DFT results

According to DFT-r2SCAN, the (101) surface of Ru2ZnAl3 (P4/mmm) (8.7 Å film) has a work function of 3.93 eV.

At the SCAN+rVV10 level, triclinic Al2Fe3Si3 (P-1) shows a computed widest gap near the Fermi level of 0.417 eV and a computed gap between filled and empty levels of 0.417 eV. Experiment gives it a band gap of 0.18 eV (polycrystal, Arrhenius plot of resistivity).

At the sX-LDA level, the (100) surface of AgIBr2 (C2/m) (14.7 Å film) shows a computed smallest direct gap of 1.194 eV.

According to PET-OMat-S (machine-learned potential), rhombohedral SnSi3CGe3 (R3m) has a volume of 20.5 Å³/atom.

According to HSE12, a (100)-oriented surface of tetragonal AlIn2N3 (I-4m2) (thickness t = 6.7 Å) has an ionization energy of 5.94 eV.

According to HISS, neutral La on the Fe site (La_Fe) in tetragonal CoFeLaB2 (I-4m2) (25-atom host supercell) (remark: doubtful: the average over energy may be far from the value at the Fermi level itself, and can even change the other way) has a density of states within about 0.4 eV of the Fermi level of 0.266 states/eV per atom.

According to N12, triclinic SnGe13 (P1) has a density of states within about 0.4 eV of the Fermi level of 0.045 states/eV per atom.

At the DFT-HSE06 level, CdSiAsP (I212121) shows a mean electron effective mass of 0.28 m_e.